DFT results

When LiNi2Sn (Fm-3m) is measured, the volume is 13.25 Å³/atom (diffraction). DFT-r2SCAN gives Heusler LiNi2Sn an atomic volume of 13 Å³ per atom.

DFT-r2SCAN gives BaCaIrH5 [P4mm] an atomic volume of 14 Å³ per atom.

rev-vdW-DF2 gives MgGa2Te4 [I-42m] an atomic volume of 32 Å³ per atom.

Experimentally, CsAgBr2 (Cmcm) has a volume of 33.86 Å³/atom (diffraction). r²SCAN+rVV10 predicts that CsAgBr2 [I-4m2] has an atomic volume of 34 Å³ per atom.

r²SCAN+U predicts that Ca2FeSbO6 [P21/c] has an atomic volume of 12 Å³ per atom.

In the lab, CsHoZnTe3 (Cmcm) shows a volume of 35.31 Å³/atom (153 K, diffraction). DFT-PBE gives CsHoZnTe3 [Cmcm] an atomic volume of 37 Å³ per atom.

DFT-r2SCAN predicts that CsLuCdS3 [R3m] has an atomic volume of 27 Å³ per atom.

r²SCAN+D4 predicts that IrTeBr [F-43m] has an atomic volume of 27 Å³ per atom.

DFT-r2SCAN predicts that GdNi3Be2 [P6/mmm] has an atomic volume of 12 Å³ per atom.

Experimentally, Ca3In2Si3O12 (Ia-3d) has a volume of 11.74 Å³/atom (diffraction). DFT-r2SCAN predicts that Ca3In2Si3O12 [Ia-3d] has an atomic volume of 12 Å³ per atom.

DFT-HSE06 gives KBe(CO3)F [P3c1] an atomic volume of 13 Å³ per atom.

DFT-PBE predicts that InSbO4 [P2/c] has an atomic volume of 13 Å³ per atom.

When TlI (Pm-3m) is measured, the volume is 36.99 Å³/atom (diffraction). r²SCAN+rVV10 gives TlI [Fd-3m] an atomic volume of 37 Å³ per atom.

HSEsol predicts that InAlP2 [I-42d] has an atomic volume of 22 Å³ per atom.

DFT-r2SCAN gives Co2Al2Se2S3 [C2] an atomic volume of 21 Å³ per atom.

DFT-PBE gives NdHg3 [Pm-3m] an atomic volume of 26 Å³ per atom.

DFT-r2SCAN gives LiGdPb6 [Fm-3m] an atomic volume of 28 Å³ per atom.

DFT-r2SCAN gives ThSbSe [P4/nmm] an atomic volume of 27 Å³ per atom.

DFT-PBE predicts that CaMgCu [Pnma] has an atomic volume of 23 Å³ per atom.

Experiment gives CaMnF5 (P2/c) a volume of 14.28 Å³/atom (293 K, diffraction). r²SCAN+rVV10 gives CaMnF5 [C2/c] an atomic volume of 14 Å³ per atom.

rev-vdW-DF2 gives ordered CsIn0.5Ga0.5Br3 [Fm-3m] an atomic volume of 35 Å³ per atom.

When CeCr2B6 (Immm) is measured, the volume is 9.40 Å³/atom (diffraction). DFT-r2SCAN predicts that CeCr2B6 [Immm] has an atomic volume of 9 Å³ per atom.

DFT-r2SCAN predicts that LiCuGaSe3 [Cc] has an atomic volume of 22 Å³ per atom.

DFT-r2SCAN gives AgBa2GaO5 [P4/mmm] an atomic volume of 14 Å³ per atom.

r²SCAN+rVV10 gives CsC2N3 [P1] an atomic volume of 16 Å³ per atom.

DFT-r2SCAN gives BaAgSF [P4/nmm] an atomic volume of 21 Å³ per atom.

r²SCAN+rVV10 gives Co2NCl [Pna21] an atomic volume of 14 Å³ per atom.

In the lab, URu2Si2 (I4/mmm) shows a volume of 16.32 Å³/atom (diffraction). DFT-r2SCAN gives URu2Si2 [I4/mmm] (non-spin-polarized) an atomic volume of 16 Å³ per atom.

DFT-r2SCAN gives Li2Ni3O5 [C2/m] an atomic volume of 9 Å³ per atom.

optB86b-vdW predicts that Cs2PtTe3 [C2/m] has an atomic volume of 37 Å³ per atom.

DFT-r2SCAN gives CoV2O4 [Fd-3m] an atomic volume of 10 Å³ per atom.

r²SCAN+rVV10 predicts that Si2CNF [P3m1] has an atomic volume of 11 Å³ per atom.